Sn2SiGe3 (P3m1) / GFN1-xTB (tight binding) (remark: without LO-TO splitting) / highest phonon wavenumber at q = 0 (without LO–TO splitting) 362 cm⁻¹
TiGaAl2Sb4 (P-4m2) / PET-OMat-S (machine-learned potential) / B0 47 GPa
Pb2AlNbO6 (P4/mmm), +2% biaxial strain parallel to (100) / PET-OMAD-S (machine-learned potential) / atomic volume 12.5 A^3/atom
MnFe2Ni9 (P4/mmm), +1% biaxial strain parallel to (001) / MACE-MPA-0 (machine-learned potential) / atomic volume 11.4 A^3/atom
4H-SiC, +3% (0001) biaxial strain, out-of-plane dimension fixed / TASK / directional harmonic mean hole mass ⟨1/mh*⟩⁻¹ 0.472 mₑ [observed: unstrained SiC (4H, P63mc): hole mass = 1 m_e (300 K)]
TaMoN (P4/nmm) / PBEsol / ρλ product along [001] 65.85 10⁻¹⁶ Ω m²
monoclinic CoAs2 / r²SCANh (remark: doubtful: the step to a band edge, which was taken from another method's bands, may not hold here) / calculated direct gap Eg,dir 0.758 eV [observed: band gap = 0.35 eV (thermal gap, approximate)]
TiWO5 (Pm), at a pressure of 7.5 GPa / r²SCAN / calculated direct gap Eg,dir 1.795 eV
RuCuAl (F-43m) / PBE / calculated VBM–CBM gap 0.00 eV
EuAl2GeSn (Pnma) / PBE+U / atomic volume 25.4 A^3/atom
ZrWS4 (P-6m2) / PBE+D3(BJ) (remark: doubtful) / DOS within ~0.2 eV of EF 0.180 states/eV per atom
Cs2SnCoO3 (Pnma) / PBE+U / lattice constant a 12.83 Å / b 6.367 Å / length of lattice vector c 9.112 Å
CsLiSnN2 (P-4m2), +1% biaxial strain parallel to (001) / PBEsol / average electron effective mass 0.20 mₑ
ZnTiWO6 (Cm), -1% uniaxial deformation along [100] / PET-OMat-S+D3(BJ) (machine-learned potential) / strain energy 0.553 meV/atom / tension-positive uniaxial stress -1.478 GPa
Sr2RuPbO6 (I4/m) / PBEsol / max. atomic spin moment ms 1.629 μB
Pb2SbNbO6 (Amm2) / PBEsol / atomic volume 15.6 A^3/atom
NiPt (R-3m) / MACE-MPA-0 (machine-learned potential) / atomic volume 13.6 A^3/atom
ordered W0.5Mo0.5O3 (P4mm), at a pressure of 1.5 GPa / PBE / relative volume change -1.415 %
Sr4V2AgO9 (Fmm2) / r²SCAN / magnetic moment per atom 0.06 μB per atom
InAlB2N4 (P3m1) / revPBE / calculated VBM–CBM gap 0.96 eV
ordered In0.75Ga0.25Te (P3m1) / PBE+D3 / atomic volume 34.9 A^3/atom
In7AlP7As (Pm), +1.5% biaxial strain parallel to (001) / r²SCAN / atomic volume 25.9 A^3/atom
FeCoO2 (P3m1) / PBEsol / DOS within ~0.4 eV of EF 0.969 states/eV per atom / spin polarisation of the electronic states near the Fermi level -78.74 % / max. atomic spin moment ms 3.485 μB
CdCl2 (R-3m) / LDA / calculated VBM–CBM gap 3.51 eV [observed: band gap = 6.4 eV (single crystal, near-normal-incidence reflectance)]
ordered InSe0.5S0.5 (R3m), at a pressure of 6 GPa / GW (G0W0@PBEsol) / calculated VBM–CBM gap 1.44 eV
WSSe, nanosheet / PBE / average in-plane Young's modulus Y2D 126.9 N/m
Ba4Cr6MoO16 (Fmm2) / PBE+U / formation energy from the elements -2.38 eV atom⁻¹
NaGaTe2 (I-42d) / GLLB-SC / directional harmonic mean hole mass ⟨1/mh*⟩⁻¹ 0.477 mₑ
HfZrN2Br2, sheet, +6% uniaxial strain in its plane, at right angles to a shortest lattice vector, other dimensions held / PBE / directional harmonic mean hole mass ⟨1/mh*⟩⁻¹ 1.379 mₑ
InScSe3 (R-3c) / SevenNet-l3i5 (machine-learned potential) / lowest zone-centre optic mode frequency (negative when imaginary) -53.41 cm⁻¹
NbTi3O8 (Immm), -1.5% biaxial strain parallel to (001) / PBE / calculated VBM–CBM gap 0.00 eV
arsenopyrite-type RuAsS / HSE06 / calculated VBM–CBM gap 1.68 eV [observed: optical gap = 1.2 eV (arsenopyrite type, 298 K, approximate, diffuse reflectance)]